According to LAK, Al4GaP5 in Cm has a theoretical widest gap near the Fermi level of 2.314 eV and a theoretical gap between filled and empty levels of 2.314 eV.
According to PBE0, a phosphorus dopant on an oxygen site (PO) in manganese dioxide in P4_2nm (1 in every 24 substituted) has a theoretical widest gap near the Fermi level of 1.581 eV, a theoretical gap between filled and empty levels of 1.581 eV, a net spin moment of the cell of 3 μB and a largest spin moment on one atom of 3.164 μB. Measurements on undoped MnO2 (P42/mnm) find a band gap of 0.26 eV (powder).
At the rev-vdW-DF2 level, a neutral Sn vacancy in HfSn3S8 in R-3m (24-atom cell) shows a theoretical widest gap near the Fermi level of 0.903 eV and a theoretical gap between filled and empty levels of 0.903 eV.
According to PBE0, a neutral vacancy on the oxygen sublattice (VO) (next to 1 Al and 1 Ta) in Al2N4NbO2Ta in P1 (calculated in a cell of 30 atoms) has a theoretical widest gap near the Fermi level of 3.369 eV and a theoretical gap between filled and empty levels of 3.369 eV.
At the PBE0@PBE level, a neutral vacancy on the oxygen sublattice (VO) in anatase-type zirconium dioxide in I4_1/amd (calculated in a cell of 30 atoms) shows a theoretical widest gap near the Fermi level of 4.018 eV and a theoretical gap between filled and empty levels of 2.539 eV. Measurements on undoped ZrO2 (phase not stated) find a band gap of 5.8 eV.
According to HSE, a neutral arsenic antisite on the antimony site (AsSb) (site 3 of 3) in Al2AsSb in P1 (calculated in a cell of 24 atoms) has a theoretical widest gap near the Fermi level of 1.593 eV and a theoretical gap between filled and empty levels of 1.593 eV.
According to HSE, SeTeZn2 in R3m has a theoretical widest gap near the Fermi level of 1.560 eV and a theoretical gap between filled and empty levels of 1.560 eV. In experiments on ZnSe0.5Te0.5 (alloy, F-43m), the band gap is 2.12 eV.
According to PBE+D3(BJ), Al2GaInN4 in P-42m has a theoretical widest gap near the Fermi level of 1.892 eV and a theoretical gap between filled and empty levels of 1.892 eV.
According to HSE06@PBE, a neutral germanium antisite on the silicon site (GeSi) (site 2 of 5) in Ge9Si5 in Cm (calculated in a cell of 42 atoms) (remark: doubtful: the k-points may have missed a band edge, or a crossing of bands) has a theoretical widest gap near the Fermi level of 1.053 eV and a theoretical gap between filled and empty levels of 1.053 eV.
At the r²SCAN level, a neutral vacancy on the gallium sublattice (VGa) (site 1 of 2) in AlAs2Ga in P1 (calculated in a cell of 32 atoms) (remark: doubtful: the moment doesn't fit the electron count, so bands are partly filled on this k-mesh) shows a theoretical widest gap near the Fermi level of 1.202 eV and a theoretical gap between filled and empty levels of 0.000 eV.
At the GGA-PBEsol level, a neutral scandium antisite on the yttrium site (ScY) (site 1 of 2) in InN5Sc2Y2 in R3m (calculated in a cell of 30 atoms) shows a theoretical widest gap near the Fermi level of 0.516 eV and a theoretical gap between filled and empty levels of 0.516 eV.
At the r²SCAN level, Hf2N2O in I4/mmm shows a theoretical widest gap near the Fermi level of 2.379 eV and a theoretical gap between filled and empty levels of 2.379 eV.
According to GFN1-xTB (tight binding), an oxygen dopant on a nitrogen site (ON) (site 3 of 4) in alpha-silicon nitride (1 in every 16 substituted) (remark: doubtful) has a theoretical widest gap near the Fermi level of 2.902 eV. Measurements on undoped Si3N4 (P31c) find an optical gap of 5.6 eV (powder, diffuse reflectance edge).
According to GGA-PBEsol, a neutral interstitial copper atom (Cu_{i}) in CuPt-ordered AsGa2P in R3m (calculated in a cell of 28 atoms) has a theoretical widest gap near the Fermi level of 0.790 eV and a theoretical gap between filled and empty levels of 0.000 eV. In the lab, undoped AsGa2P (alloy, F-43m) shows a band gap of 2.0 eV (300 K).
According to GGA-PBEsol, a carbon dopant on a nitrogen site (CN) (site 1 of 6) in Al3In2N6Y in P3m1 (1 in every 24 substituted) has a theoretical widest gap near the Fermi level of 0.902 eV and a theoretical gap between filled and empty levels of 0.000 eV.
At the vdW-DF-C09 level, a chlorine dopant on a sulfur site (ClS) in CuGaSSe in Cc (+0.75% (001) epitaxial strain ({001} in tetragonal indexing), dopant fraction 1/8) shows a theoretical widest gap near the Fermi level of 0.305 eV and a theoretical gap between filled and empty levels of 0.000 eV. Experiment gives undoped CuGaSSe (I-42d) an optical gap of 1.92 eV (temperature not clearly stated, probably 77 K, absorption).
According to PBE0@PBE, a neutral silicon antisite on the germanium site (SiGe) (site 5 of 5) in GeSi in Imm2 (calculated in a cell of 30 atoms) has a theoretical widest gap near the Fermi level of 1.544 eV and a theoretical gap between filled and empty levels of 1.544 eV. In experiments on Si0.5Ge0.5 (alloy, amorphous), the optical gap is 1.43 eV (film, hydrogenated a-Si,Ge:H, about 50 at.% Ge, magnetron sputtered, Tauc plot).
At the DFT-LDA level, an oxygen dopant on a fluorine site (O_{F}) (1-fold site) in a sheet of vanadium tetrafluoride (with 12.5% oxygen) (remark: doubtful) shows a theoretical widest gap near the Fermi level of 1.616 eV.
According to DFT-LDA, a silicon dopant on a gallium site (SiGa) in Al3GaO6 in R3 (1 in every 4 substituted) has a theoretical widest gap near the Fermi level of 4.927 eV and a theoretical gap between filled and empty levels of 0.000 eV. As measured, Al3GaO6 (alloy, R-3c) has a band gap of 7.88 eV (film, XPS energy-loss onset).
At the HSE06@PBE level, a neutral silicon antisite on the germanium site (SiGe) (site 5 of 7) in Ge7Si3 in R3m (calculated in a cell of 30 atoms) shows a theoretical widest gap near the Fermi level of 1.002 eV and a theoretical gap between filled and empty levels of 1.002 eV.
At the LAK level, a neutral vacancy on the hafnium sublattice (VHf) in HZO in P-4m2 (biaxial ε∥ = +2.4% on (001), 48 atoms/cell) shows a theoretical widest gap near the Fermi level of 3.552 eV and a theoretical gap between filled and empty levels of 0.743 eV.
At the HSE06@PBE level, barium peroxide in Immm (ε_biaxial = -1.6%, strain plane (100)) shows a theoretical widest gap near the Fermi level of 3.803 eV and a theoretical gap between filled and empty levels of 3.803 eV.
At the PBE+D3(BJ) level, a gallium dopant on a silicon site (GaSi) (site 3 of 4) in Ge5Si4Sn in Cm (1 in every 12 substituted) shows a theoretical widest gap near the Fermi level of 0.316 eV and a theoretical gap between filled and empty levels of 0.000 eV.
At the r2SCAN0 level, a tellurium dopant on a chlorine site (TeCl) in cesium chloroplatinate in Fm-3m (1 in every 24 substituted) (remark: doubtful) shows a theoretical widest gap near the Fermi level of 2.061 eV. When undoped Cs2PtCl6 (Fm-3m) is measured, the optical gap is 2.16 eV (powder).